DFT results

We ran mBEEF on the (110) surface of NbRu2Fe in P4/mmm (11.0 Å film) and found that its work function is 4.66 eV.

We ran BEEF-vdW on Al on the Ga site (next to 4 N) in Ga2NP in R3m (site fraction 1/16) and found that its computed gap between filled and empty levels is 0.000 eV.

When the NiSeS (001) surface in P2_13 (slab thickness = 14.2 Å) is calculated with r2SCAN+rVV10, the density of states within about 0.2 eV of the Fermi level is 0.703 states/eV per atom.

We ran HSE12 on the (010) surface of Cs2BaCd2Te4 in C2/m (4.7 Å film) and found that its computed band gap is 2.94 eV.

We ran r2SCAN meta-GGA on the iridium tetrafluoride (010) surface in Fdd2 (slab thickness = 11.9 Å) and found that its surface energy is 0.68 J/m2.

When the Au3Ag2In (11-20) surface in P-6m2 (slab thickness = 8.9 Å) is calculated with r2SCAN+SOC, the density of states within about 0.2 eV of the Fermi level is 0.321 states/eV per atom.

When bulk PbSe0.5Te0.5 (alloy, Fm-3m) is measured, the band gap is 0.3 eV (300 K, optical gap). We ran HSE06 hybrid DFT on the Pb2SeTe (100) surface in Pmn2_1 (slab thickness = 11.4 Å) and found that its computed smallest direct gap is 1.233 eV.

When InAlSe3 in Cc is calculated with HSE06+D3(BJ), the computed widest gap near the Fermi level is 2.052 eV and the computed gap between filled and empty levels is 2.052 eV.

Experiment gives ZnGeP2 (I-42d) a band gap of 2.0 eV (single crystal, absorption edge and electroreflectance). When chalcopyrite ZGP in I-42d is calculated with HSE06 hybrid DFT, the computed widest gap near the Fermi level is 1.931 eV and the computed gap between filled and empty levels is 1.931 eV.

We ran HSE06 hybrid DFT on Pb2MgGeSe4 in Pmm2 and found that its volume is 25.5 Å³/atom.

We ran HSE06 hybrid DFT on Ge on the Sn site in LiSnBr3 in R3c (site fraction 1/8) and found that its lattice constant a is 7.360 Å, its lattice constant c is 19.74 Å, its mean distance from the doped site to its 6 nearest neighbours is 3.015 Å and its change in volume per atom is -0.087 %.

We ran DFT-LDA on Sr on the K site (6-fold site) in K2NaBP2 in C2/m (site fraction 1/12) (remark: doubtful) and found that its net spin moment of the cell is 0.419 μB and its largest spin moment on one atom is 0.039 μB.

When Au substituting for Ag (site 1 of 7) in NiAg11Sn4 in Pmm2 (1 in 22) is calculated with HSE06 hybrid DFT, the density of states within about 0.4 eV of the Fermi level is 0.271 states/eV per atom.

We ran PBEsol+DMFT on a sheet of Ca3Cu2O4Br2 in I4/mmm (2 layers) and found that its largest lasting moment of a d shell in the paramagnet is 0.440 μB, its largest instantaneous moment of a d shell is 0.910 μB and its mass enhancement of the quasiparticles is 3.083.

When the (100) surface of Mg2ZnS2Se in Cmc21 (11.9 Å film) is calculated with GGA-PBEsol, the surface energy is 0.58 J/m2.

When IrPt2B2 in C2/m is calculated with r2SCAN meta-GGA, the density of states within about 0.2 eV of the Fermi level is 0.293 states/eV per atom.

When Mg4Pd5Cu in P4/mmm is calculated with HSE06 hybrid DFT (remark: doubtful: it includes the strain energy of another functional's geometry), the formation energy is -0.76 eV/atom.

We ran WC on the (11-20) surface of Hf2ZrC2N in P-3m1 (9.8 Å film) and found that its work function is 3.01 eV.

When a neutral S-site vacancy (3-fold site) in a sheet of Sb2STe2 (40 atoms/cell) is calculated with HSE06 hybrid DFT (remark: doubtful: the cells may differ in a second way, such as a distortion that only some of them made, so their differences needn't come from the stated change), the computed widest gap near the Fermi level is 1.407 eV and the computed gap between filled and empty levels is 1.407 eV.

We ran SG4 on Cl on the Se site (site 1 of 4) in Pb7S3Se4 in Cm (site fraction 1/12) (remark: doubtful: it includes the strain energy of another functional's geometry) and found that its substitution energy is -0.16 eV.

When Pb on the As site in AuBi2As in R3m (site fraction 1/7) is calculated with GGA-PBEsol, the density of states within about 0.4 eV of the Fermi level is 0.445 states/eV per atom.

When GaAl6N3P4 in R3m is calculated with r2SCAN meta-GGA, the lattice constant a is 3.544 Å and the lattice constant c is 61.78 Å.

When Pt2Te3 in C2/m is calculated with r2SCAN+rVV10, the density of states within about 0.4 eV of the Fermi level is 0.309 states/eV per atom.

We ran r2SCAN meta-GGA on Pd5Ni7 in Cmmm and found that its density of states within about 0.4 eV of the Fermi level is 1.002 states/eV per atom, its spin polarisation near the Fermi level is -65.68 % and its largest spin moment on one atom is 0.962 μB.